DFT results

tetragonal barium scandium oxide (Ba4Sc3O10) in I4/mmm, No. 139
functional: Meep, on r2SCAN
ER of the wire-grid polarizer (WGP) at 248 nm: 0.8 dB
wire-grid polarizer transmittance at 248 nm: 97 %

tetragonal barium neodymium manganese oxide (BaNd2Mn2O7) in I4/mmm, No. 139
functional: r2SCAN
remark: 4f moments left out; the magnetic order is undecided
magnetization M: 0.7 μB per atom

marcasite-type NiSe2 in Pnnm
functional: r2SCAN
maximum atomic magnetic moment μ_max: 1.18 μB
volume magnetization μ_0M: 0.00 T
FM stabilisation energy against the most favourable competing order: -142 meV per magnetic atom

Nd5O4(TeO3)2Cl3 in C2/m
functional: r2SCAN+rVV10
bulk modulus B: 66 GPa

hexagonal yttrium niobium nitride (YNbN2) in P63/mmc, No. 194
functional: Boltzmann equation in r2SCAN
wave-like tunneling fraction of the lattice thermal conductivity at 300 K from the Boltzmann transport equation with r2SCAN: 0.08 %
mean phonon Γ/ω (r2SCAN, 300 K): 0.3 %

orthorhombic scandium iron silicide (ScFe2Si2) in Pbcm, No. 57
functional: r2SCAN
volume per atom: 13 A^3/atom
lab value: volume 13.44 Å³/atom (diffraction)

Mg2ZnS3 in Cc
functional: HSE06
computed E_gap: 4.1 eV

LaOsO3 in Pnma
functional: r2SCAN
volume per atom: 13 A^3/atom

tetragonal Ag2GaBS4 in I-4, No. 82
functional: AMSET without the carriers' screening of phonons (r2SCAN's bands fitted to HSE06's, with spin-orbit coupling)
Fröhlich scattering fraction for holes in the impurity-free crystal at 600 K: 87 %
best-to-worst-axis S²σ ratio at 600 K from AMSET, at the hole concentration that maximises the best-axis S²σ: 4.0
peak thermoelectric power factor (PF) for holes along the most favorable axis calculated with AMSET at 600 K: 17.2 μW/(cm K²)
AMSET-predicted p-type electrical conductivity at a carrier density of 10¹⁹ cm⁻³ and T = 600 K: 8 S/cm
hole drift mobility μ computed using AMSET at a carrier density of 10¹⁹ cm⁻³ and 600 K: 5 cm² V⁻¹ s⁻¹

monoclinic La5AlSi2O13 in Pm, No. 6
functional: r2SCAN
bulk modulus B: 129 GPa

monoclinic gallium aluminum nitride (GaAl2N3) in Cm, No. 8
functional: strained cells' stresses (r2SCAN)
longitudinal (P-wave) modulus fed into AMSET: 374 GPa

rhombohedral hafnium aluminum carbide (Hf3Al4C6) in R-3m, No. 166
functional: r2SCAN, with independent particles
imaginary part of the film's refractive index at 365 nm: 1.20
film RI at 365 nm: 2.81

rhombohedral SnP2S6 in R3, No. 146
functional: PBEsol, with HSE06's band energies
remark: not converged
momentum scattering time of holes: 9 fs
c-axis hole mobility (tetragonal, trigonal or hexagonal crystal): 0.0 cm² V⁻¹ s⁻¹
full-matrix-element hole mobility along the axis where it is largest: 20 cm² V⁻¹ s⁻¹
μ(m*_DOS/m_0)^(3/2) for holes: 120 cm² V⁻¹ s⁻¹
in-plane hole mobility (ab plane of a tetragonal, trigonal or hexagonal crystal): 20 cm² V⁻¹ s⁻¹

Ca3PbSe4 in Pmmm
functional: derived from AMSET without the carriers' screening of phonons (r2SCAN's bands fitted to HSE06's, with spin-orbit coupling), and from the phonons' Boltzmann equation (r2SCAN+rVV10)
maximum n-type thermoelectric figure of merit at 600 K (κ_L scaled from 300 K): 0.397

cubic lanthanum platinum iodide (LaPtI) in P213, No. 198, wavelength: 530, thickness: 600, diameter: 10, bias: 0.5, gap: HSE06, bands: semilocal
functional: a photodiode's simulation (drift-diffusion, with HSE06's gap and AMSET on r2SCAN's bands)
QE at 530 nm: 0.00 %
bandwidth-efficiency product (BEP): 0.00 GHz

orthorhombic Al4SiC4 in Pnma, No. 62, temperature: 300
functional: Boltzmann equation in r2SCAN+rVV10
Tr(κ_L)/3 at 300 K from DFT (r2SCAN) and the Boltzmann transport equation: 19.24 W m⁻¹ K⁻¹
lattice thermal conductivity along the least conductive direction at 300 K (BTE, r2SCAN): 18.58 W m⁻¹ K⁻¹
κ_L,max/κ_L,min at 300 K (r2SCAN, BTE): 1.09
⟨Γ/ω⟩ (phonon BTE, r2SCAN, 300 K): 2.02 %
wave-like tunneling fraction of the lattice thermal conductivity at 300 K from the Boltzmann transport equation with r2SCAN: 3.81 %

Zr10In3Bi3 in P-62m
functional: r2SCAN+rVV10
D_calc: 8.47 g/cm^3
energy above the convex hull of competing phases: -19 meV atom⁻¹
cohesive energy of the solid: 5.16 eV/atom
density of states at the Fermi level: 0.52 per eV per atom

tetragonal Ta4BeAl intermetallic in P4/mcc, No. 124, (111) facet
functional: r2SCAN
surface energy γ: 3.0 J m⁻²

monoclinic cesium tin telluride (CsSn6Te8) in C2/m, No. 12
functional: r2SCAN+rVV10
modulus of rigidity (G): 9 GPa
Young's modulus E: 23 GPa

triclinic Ca3Cu2(AsO4)4 in P1, No. 1
functional: derived from AMSET without the carriers' screening of phonons (r2SCAN's bands fitted to HSE06's, with spin-orbit coupling), and from the phonons' Boltzmann equation (r2SCAN+U)
maximum n-type thermoelectric figure of merit at 900 K (κ_L scaled from 300 K): 0.0057

CuPt2Se4 in Fd-3m, temperature: 300
functional: r2SCAN+rVV10
four-phonon contribution to the total scattering rate of heat-carrying phonons at 300 K (BTE, r2SCAN): 5.5 %
cutoff MFP giving half of the total lattice thermal conductivity at 300 K by the BTE with the r2SCAN meta-GGA: 106.9 nm

tetragonal silver beryllium tin sulfide (Ag2BeSnS4) in I-42m, No. 121, (110) facet
functional: r2SCAN+rVV10
remark: may be polar
surface energy γ: 0.6 J m⁻²

rhombohedral BiAlO3 in R3c, No. 161
functional: PBEsol, with HSE06's band energies
acoustic phonon contribution to electron resistivity (to the nearest 5%): 20 %
electron transport lifetime τ_tr: 18 fs
best-axis electron mobility from a full-matrix-element calculation: 67 cm² V⁻¹ s⁻¹
n-type Seebeck coefficient magnitude predicted by that model for 10¹⁸ carriers/cm³: 440 uV/K
HSE06 electron DOS effective mass: 1.09 m0
μ_n in the basal plane of a hexagonal, trigonal or tetragonal structure: 67 cm² V⁻¹ s⁻¹

orthorhombic samarium telluride (Sm2Te3) in Pnma, No. 62
functional: HSE06
remark: k-mesh untested
κ_L along a at 300 K (HSE06, BTE): 1.54 W m⁻¹ K⁻¹
lattice thermal conductivity κ_b at 300 K from HSE06 BTE calculations: 2.21 W m⁻¹ K⁻¹
HSE06 lattice thermal conductivity κ_lat in the c direction at 300 K from the phonon Boltzmann equation: 1.35 W m⁻¹ K⁻¹
Tr(κ_L)/3 of the isotope-pure crystal at 300 K from the phonon Boltzmann equation with HSE06: 1.73 W m⁻¹ K⁻¹
lattice thermal conductivity (LTC) along the highest-LTC direction, HSE06-BTE, 300 K: 2.21 W m⁻¹ K⁻¹